First-principles data

| Crystal | Space group | System | Functional | Result | observed |
|---|---|---|---|---|---|
| barium zinc fluoride | Cmc2_1 | - | r2SCAN0 | formation energy per atom -3.52 eV/atom | - |
| rock-salt titanium carbide | - | - | r2SCAN+D3 | formation energy per atom -1.01 eV/atom | formation enthalpy -185 kJ/mol (NaCl type, 298 K) |
| L12 scandium trialuminide | Pm-3m | - | r2SCANh | lattice parameter a 4.082 Å | a = 4.103 Å (L12 ordered cubic, 300 K) |
| HgF | I4/mmm | - | B3LYP | formation energy per atom -1.24 eV/atom | formation enthalpy -485.34 kJ/mol for Hg2F2, or -1.2576 eV/atom (298 K) |
| CeMoO4Cl | Pc | - | r²SCAN | calculated Eg^dir 0.64 eV | - |
| strontium thiogallate | Fddd | structure relaxed at the r²SCAN level | r2SCAN0 | calculated electronic band gap 4.90 eV | band gap 4.4 eV (orthorhombic) |
| half-Heusler titanium cobalt antimonide | - | - | vdW-DF2 | longitudinal elastic wave velocity 5.29 km/s; shear-wave speed 2.93 km/s; Debye temp. 368 K | longitudinal speed of sound 5.691 km/s (half-Heusler, ceramic), transverse speed of sound 3.23 km/s (half-Heusler, ceramic), Debye temperature 417 K (half-Heusler, from elastic constants, sound velocity measurement) |
| TiAl3-type VPt3 | - | - | revPBE | cell volume per atom 15.2 Å3/atom | volume 14.58 Å³/atom (diffraction) |
| half-Heusler zirconium nickel tin | F-43m | - | revPBE | G (polycrystalline average) 70.6 GPa; E_iso 176 GPa; polycrystalline Poisson's ratio ν 0.247; elastic tensor component C11 222 GPa; elastic tensor component C12 63.1 GPa; elastic tensor component C13 63.1 GPa | shear modulus 85 GPa (half-Heusler, isotropic polycrystal, printed as c44, RUS), Young's modulus 187.7 GPa (half-Heusler, polycrystal, RUS), Poisson's ratio 0.262 (half-Heusler, polycrystal, RUS) |
| β-gallium oxide | C2/m | structure relaxed at the r²SCAN level | an optimally tuned hybrid with spin-orbit coupling | calculated Eg^dir 5.12 eV | smallest direct gap 4.9 eV (β, ARPES) |
| CsNbB2O6 | Pmn2_1 | structure relaxed at the r²SCAN level | LC-ωPBE | calculated electronic band gap 10.35 eV | - |
| pyrite-type rhodium diselenide | - | - | GGA-PBEsol | formation energy per atom -0.46 eV/atom | - |
| Y3Ga5O12 garnet | - | - | BLYP | longitudinal elastic wave velocity 6.75 km/s; shear-wave speed 3.79 km/s; Debye temp. 544 K | Debye temperature 584 K (garnet, single crystal, from elastic constants, from measured elastic constants, Brillouin scattering) |
| h-lutetium manganite | P6_3cm | - | B3LYP | G (polycrystalline average) 82.8 GPa; E_iso 213 GPa; polycrystalline Poisson's ratio ν 0.288; elastic tensor component C11 237 GPa; elastic tensor component C12 112 GPa; elastic tensor component C13 125 GPa | - |
| α-tungsten disilicide | - | - | SCAN | formation energy per atom -0.28 eV/atom | formation enthalpy -22.4 kcal/mol, or -0.324 eV/atom (298 K) |
| cubic perovskite strontium germanate | - | - | HSEsol | calculated electronic band gap 2.36 eV | band gap 2.7 eV (cubic perovskite) |